Simulation summary

## orthorhombic Sc-Zr-Bi compound ScZrBi2 (Pnnm, No. 58)
r2SCAN+rVV10 results
bulk modulus K: 77 GPa

## monoclinic thallium yttrium chloride (TlY2Cl7) (P21/c, No. 14)
r2SCAN+rVV10 results
bulk modulus K: 25 GPa

## Ta5WCrC5 (P4/nmm)
r2SCAN meta-GGA results
bulk modulus K: 272 GPa

## trigonal Al4Hf6N13Na2Rb (P-3m1, No. 164)
r2SCAN+rVV10 results
bulk modulus K: 161 GPa

## orthorhombic bismuth nickel selenide (BiNiSe) (Pmn21, No. 31)
r2SCAN+rVV10 results
bulk modulus K: 87 GPa

## orthorhombic yttrium iridium oxide (Y3IrO) (Cmcm, No. 63)
r2SCAN meta-GGA results
bulk modulus K: 103 GPa

## RuSiTe (P21/c)
r2SCAN+rVV10 results
bulk modulus K: 123 GPa

## rhombohedral Rh-Pt-Sn compound Rh2PtSn (R-3m, No. 166)
r2SCAN meta-GGA results
bulk modulus K: 222 GPa

## tetragonal B2BaS (P4/nmm, No. 129)
r2SCAN+rVV10 results
bulk modulus K: 69 GPa

## rhombohedral Cs-Pd-Ga compound CsPdGa2 (R-3m, No. 166)
r2SCAN+rVV10 results
bulk modulus K: 40 GPa

## orthorhombic niobium vanadium oxide (Nb3VO10) (Imm2, No. 44)
r2SCAN meta-GGA results
bulk modulus K: 112 GPa

## MgRuGa2 (P21/c)
r2SCAN meta-GGA results
bulk modulus K: 105 GPa

## C40 TaGe2 (P6422)
DFT (PBEsol) results
bulk modulus K: 166 GPa

## orthorhombic Tm-Lu-Al compound TmLu3Al8 (Pmmm, No. 47)
r2SCAN meta-GGA results
bulk modulus K: 86 GPa

## hexagonal Nb-Os-Al compound Nb2OsAl3 (P63/mmc, No. 194)
DFT-LDA results
bulk modulus K: 197 GPa

## trigonal tin arsenide (Sn5As6) (P-3m1, No. 164)
r2SCAN meta-GGA results
bulk modulus K: 38 GPa

## rhombohedral B2NaO6Ta (R-3, No. 148)
r2SCAN meta-GGA results
bulk modulus K: 66 GPa

## orthorhombic nickel orthosilicate (Imma, No. 74)
r2SCAN+U results
bulk modulus K: 204 GPa
measured: Ni2SiO4 (spinel, Fd-3m): bulk modulus = 223 GPa

## orthorhombic AsCu3Te4 (Pmn21, No. 31)
r2SCAN meta-GGA results
bulk modulus K: 56 GPa

## hexagonal strontium gallium aluminum oxide (SrGa6Al6O19) (P63mc, No. 186)
r2SCAN meta-GGA results
bulk modulus K: 200 GPa

## Cu3PSe2S2 (Pmn21)
r2SCAN meta-GGA results
bulk modulus K: 79 GPa

## orthorhombic manganese orthovanadate (Cmce, No. 64)
r2SCAN+U results
bulk modulus K: 113 GPa
measured: bulk modulus = 116 GPa (high-pressure XRD to 12 GPa)

## Y2Ti3O9 (Pnma)
r2SCAN meta-GGA results
bulk modulus K: 153 GPa

## monoclinic As12GdSb11Te36 (Cm, No. 8)
r2SCAN+rVV10 results
bulk modulus K: 25 GPa